First-principles data

CuO (copper monoxide), two-dimensional crystal, on the lattice of SnO by GGA-PBEsol (remark: doubtful; without LO-TO splitting) → highest phonon wavenumber at q = 0 (without LO–TO splitting) 634 cm^-1
tetragonal ZnSe (zinc monoselenide) [P4/nmm, No. 129], -1.5% biaxial strain in the (001) plane by revPBE+D3(BJ) → strain energy E_s 1.925 meV per atom, average in-plane stress (tensile positive) -1.032 GPa
cubic double perovskite barium yttrium niobate, +5.4% shear strain between [110] and [001] by GGA-PBEsol (remark: doubtful) → mean nearest-neighbour distance 2.191 Å, minimum distance from Ba to its nearest neighbors 2.887 Å, d_max from Ba to its first coordination shell 3.087 Å
Cd4Zn4STe7 [Cm], +1% biaxial strain in the (100) plane by Stillinger-Weber (force field) → strain energy E_s 1.499 meV per atom, average in-plane stress (tensile positive) 0.814 GPa
triclinic Mo2GaLiO8 [P-1, No. 2] by r²SCAN (remark: without LO-TO splitting) → highest phonon wavenumber at q = 0 (without LO–TO splitting) 995 cm^-1
KBBF (Be2KBO3F2) by GGA-PBE → hole eff. mass (directional harmonic avg.) 2.674 m₀
Cs2CdSeSO6 [R-3m], R-3m order with 100% unlike pairs by LDA (remark: doubtful: it includes the strain energy of another functional's geometry) → ΔE relative to the R3m configuration 2.109 meV per atom
monoclinic NiCo2Al [P21/m, No. 11] by PET-OMat-S (machine-learned potential) (remark: without LO-TO splitting) → highest phonon wavenumber at q = 0 (without LO–TO splitting) 355 cm^-1
orthorhombic Cu3Co [Pmmm, No. 47] by GGA-PBE → average DOS within approximately ±0.2 eV of the Fermi level 0.837 states/eV per atom, Fermi velocity averaged over the Fermi surface 3.072 10⁵ m/s, spin polarization around the Fermi energy -62.26 %, largest local spin magnetic moment μ_spin 1.491 μB
WMo [R-3m] by MACE-MPA-0 (machine-learned potential) → energy per atom referenced to the Cmme structure 393.0 meV per atom
4H-gallium monoselenide, +1.5% biaxial strain in the (0001) plane by PBE+D3(BJ) → out-of-plane strain normal to (0001) -0.921 %
Al2O3 [R-3] by GGA-PBE → elastic stiffness c33 328.9 GPa, elastic stiffness c44 88.06 GPa, isotropic Poisson ratio (VRH) 0.229, polycrystalline P-wave velocity 9.810 km/s, polycrystalline shear wave velocity 5.817 km/s, elastic Debye temperature θ_D 915.0 K [experimental value: Al2O3 (R-3c): transverse speed of sound 6.402 km/s (295 K, Voigt-Reuss-Hill average of measured elastic constants); Al2O3 (phase not stated): Poisson's ratio 0.26 (298 K, approximate value), longitudinal speed of sound 10822 m/s, or 10.822 km/s (ceramic), Debye temperature 1040 K (single crystal)]
tetragonal TiF (titanium(I) fluoride) [P42/mmc, No. 131], at 10 GPa by WC → average DOS within approximately ±0.2 eV of the Fermi level 0.984 states/eV per atom, Fermi velocity averaged over the Fermi surface 2.664 10⁵ m/s
tetragonal ordered GaP0.6As0.4 [I-4m2, No. 119] by GGA-PBEsol → density 4.659 g/cc, mean nearest-neighbour distance 2.381 Å, unit-cell parameter a 3.910 Å, c-axis lattice parameter 27.58 Å, average Ga-site bond length (4 nearest neighbors) 2.393 Å
rhombohedral Sb2Se2Te [R-3m, No. 166] by r2SCAN+D3(BJ) → density 6.097 g/cc, mean nearest-neighbour distance 2.873 Å, unit-cell parameter a 4.114 Å, c-axis lattice parameter 29.49 Å, average Sb-site bond length (3 nearest neighbors) 2.806 Å [experimental value: a = 4.12, c = 29.5 Å (hexagonal, single crystal, approximate, end of single-phase solid solution range)]
tetragonal MoCeBa2Se6 [P4/mmm, No. 123] by LAK → average DOS within approximately ±0.2 eV of the Fermi level 0.524 states/eV per atom
trigonal VWSe2Te2 [P3m1, No. 156], on the lattice of WMoSe2Te2 by GGA-PBEsol → net magnetization 0.14 Bohr magnetons per atom
Pb3HgSnS5 [I4mm], at 4 GPa by GGA-PBEsol → atomic volume 23.0 A^3/atom
LiCuMn4S8 [F-43m] by SevenNet-l3i5 (machine-learned potential) → Hill shear modulus 23.55 GPa, Hill-averaged Young's modulus 64.20 GPa, elastic stiffness c11 101.9 GPa, elastic stiffness c12 66.06 GPa, elastic stiffness c44 28.26 GPa
orthorhombic TlYBr4 [Cmmm, No. 65] by GGA-PBEsol (remark: without LO-TO splitting) → highest phonon wavenumber at q = 0 (without LO–TO splitting) 193 cm^-1
HfVPtTe6 [P3m1] by LDA → average DOS within approximately ±0.2 eV of the Fermi level 0.514 states/eV per atom, spin polarization around the Fermi energy 51.72 %, largest local spin magnetic moment μ_spin 1.458 μB
monoclinic ScInO3 [C2/m, No. 12], +3% biaxial strain in the (010) plane, other dimensions held by GGA-PBE → mean nearest-neighbour distance 2.110 Å, minimum distance from Sc to its nearest neighbors 2.059 Å, d_max from Sc to its first coordination shell 2.346 Å
GeC [P63/mmc] by LDA (VWN) (remark: doubtful: the gap is so narrow that the bands may be crossed or inverted) → calculated minimum direct energy gap 0.268 eV
monoclinic TaTi5C6 [C2/m, No. 12] by PET-OMat-S (machine-learned potential) → atomic volume 10.4 A^3/atom
orthorhombic ZrHf2GeO8 [C222, No. 21] by GGA-PBEsol (remark: doubtful) → hole eff. mass (directional harmonic avg.) 4.684 m₀
rhombohedral LiAgCl2 [R-3m, No. 166], -1% uniaxial strain along [0001] by GGA-PBEsol → unit-cell parameter a 3.741 Å, c-axis lattice parameter 18.29 Å, density 4.173 g/cc, mean nearest-neighbour distance 2.610 Å, minimum distance from Ag to its nearest neighbors 2.716 Å, d_max from Ag to its first coordination shell 2.716 Å
YGeVO5 [P-1] by PBE+U → net magnetization 0.25 Bohr magnetons per atom
trigonal Pd3Pt2Ge2Si3 [P3m1, No. 156] by r²SCAN → unit-cell parameter a 3.694 Å, c-axis lattice parameter 14.29 Å, density 9.234 g/cc, mean nearest-neighbour distance 2.460 Å
tetragonal ordered Sr0.5Ca0.5TiO3 [P4/mmm, No. 123] by LDA → calculated minimum direct energy gap 1.838 eV
L10-ordered GaMn, +1.5% biaxial strain in the (001) plane by GGA-PBEsol → atomic volume 13.0 A^3/atom
trigonal InCu3 [P-3m1, No. 164] by PET-MAD-S 1.6 (machine-learned potential) → ΔH_f 0.22 eV atom⁻¹
monoclinic ordered Sn0.5Ge0.4Si0.1 [Cm, No. 8], +3% uniaxial strain along [010] by r²SCAN → d_max from Sn to its first coordination shell 2.836 Å, average lateral strain -0.665 %